compound, symmetry, case, theory, V/N [Å³/atom], expt.
CuLi3O5W, #2, -, r²SCAN, 9, -
Mn2O4Pb, #40, -, r2SCAN+U, 13, -
As4LaRh6, #187, -, r²SCAN, 16, -
Cl5CrTl3, #15, -, r2SCAN+U+rVV10, 27, -
LuNi3Sn2, #189, -, r²SCAN, 17, -
O3OsSr, #62, -, r²SCAN, 12, -
RuSiTi, #46, -, GGA-PBE, 14, volume = 14.16 Å³/atom (diffraction)
LiNbSiO5, Cc, -, r²SCAN, 12, -
HfMn2O6Zr, #146, -, r²SCAN, 12, -
CuF4Rb, #129, -, r²SCAN, 14, -
MnRe, #227, -, r²SCAN, 14, -
NaNiF4, P21/c, -, r2SCAN+rVV10, 12, -
Sm2Ir2Cd, P4/mbm, -, r²SCAN, 22, -
Ge6Ir7Sc4, #229, -, r²SCAN, 16, -
PdPuSn, #189, -, GGA-PBE, 23, -
CsCuS, #63, -, r2SCAN+rVV10, 33, -
BeOs2V, #225, -, r²SCAN, 12, -
CaF7Rh, #74, -, r²SCAN, 17, -
Ga8Pt9Y2, #166, -, r²SCAN, 17, -
KPtSbTe4, #10, spin-unpolarized, r²SCAN, 35, -
AlHf2Ni2, #127, -, r²SCAN, 16, -
CrB-type GaPr, -, -, r²SCAN, 27, volume = 26.45 Å³/atom (diffraction)
Ba4CCaCu2O9, #38, -, r²SCAN, 16, -
Bi3S4Br, C2/m, -, r2SCAN+rVV10, 25, -